Computed values

| compound | symmetry | system | experiment | theory | remark | result |
|---|---|---|---|---|---|---|
| ZnO | P42/mnm | +1% biaxial strain in the (001) plane | unstrained ZnO (P63mc): volume = 11.90 Å³/atom (298 K, diffraction) | vdW-DF-cx | - | volume 12.7 Å³/atom |
| CrFeBP | Pmn21 | - | - | GGA-PBE | - | energy of formation -0.22 eV/atom |
| GaAl | Cm | - | - | r²SCAN | - | density of states within about 0.2 eV of the Fermi level 0.364 states/eV per atom |
| ZrCrFe | Amm2 | - | - | GGA-PBE | - | largest spin moment on one atom 1.500 μB |
| GaAl2Sb2As | P3m1 | +3% biaxial strain in the (10-10) plane | - | PBEsol+D3(BJ) | - | energy relative to the unstrained cell 17.02 meV/atom; mean in-plane stress, positive in tension 3.240 GPa |
| AuHg3 | P63/mmc | - | - | LDA (VWN) | doubtful | density of states within about 0.2 eV of the Fermi level 0.353 states/eV per atom |
| Li8SeS3 | Pm-3m | - | - | LDA | - | theoretical band gap 2.88 eV |
| In2PAs | Pm | - | - | revPBE | - | theoretical smallest direct gap 0.193 eV |